First-principles data

hexagonal TaP (P63/mmc), with the lattice vectors of VP
functional: GGA-PBEsol
remark: doubtful
mean Fermi velocity: 4.328 10⁵ m/s

rock-salt CsI
functional: PET-OMAD-S (machine-learned potential)
longitudinal speed of sound in a polycrystal: 1.914 km/s
transverse speed of sound in a polycrystal: 0.985 km/s
elastic Debye temperature: 86.06 K
measured: CsI (CsCl structure, Pm-3m): Debye temperature 126.2 K (from elastic constants, near 0 K); CsI (CsCl type, Pm-3m): longitudinal speed of sound 2.225 km/s (286 K, Hill average of single-crystal elastic constants, ultrasonic pulse), transverse speed of sound 1.276 km/s (286 K, Hill average from single-crystal constants, ultrasonic pulse)

antifluorite Mg2Sn, (001) biaxial strain, ε = +1%
functional: GGA-PBEsol
remark: without LO-TO splitting
top optical phonon: 219 cm⁻¹
measured: unstrained Mg2Sn (antifluorite, Fm-3m): highest zone-centre phonon 221 cm⁻¹ (ceramic, 300 K, Raman spectroscopy)

Ta (Im-3m), at 4.5 GPa
functional: GGA-PBEsol
lattice constant a: 3.259 Å
density: 17.36 g/cm³
mean distance to the nearest neighbour: 2.822 Å
shortest distance from Ta to its first shell of neighbours: 2.822 Å
longest distance from Ta to its first shell of neighbours: 2.822 Å
change in volume: -2.025 %
measured: Ta (Im-3m) at ambient pressure: density 16.65 g/cm³ (initial density of shock-compression samples); Ta (body-centered cubic, Im-3m) at ambient pressure: a = 3.303 Å (293 K)

tetragonal AlBN2 (P-4m2), (001) biaxial strain, ε = +4.5%
functional: HSE06@PBE
calculated band gap: 4.04 eV

Zr2RuC (P63/mmc)
functional: PET-OMat-S (machine-learned potential)
volume: 15.8 Å³ per atom

rock-salt CsF (Fm-3m)
functional: GW (G0W0 from PBE)
calculated smallest direct gap: 8.614 eV

cubic BP, (111) biaxial strain, ε = -1.5%
functional: PBEsol+D3(BJ)
mean electron mass: 0.31 electron masses
measured: unstrained BP (zincblende, F-43m): electron mass 0.67 m_e (300 K)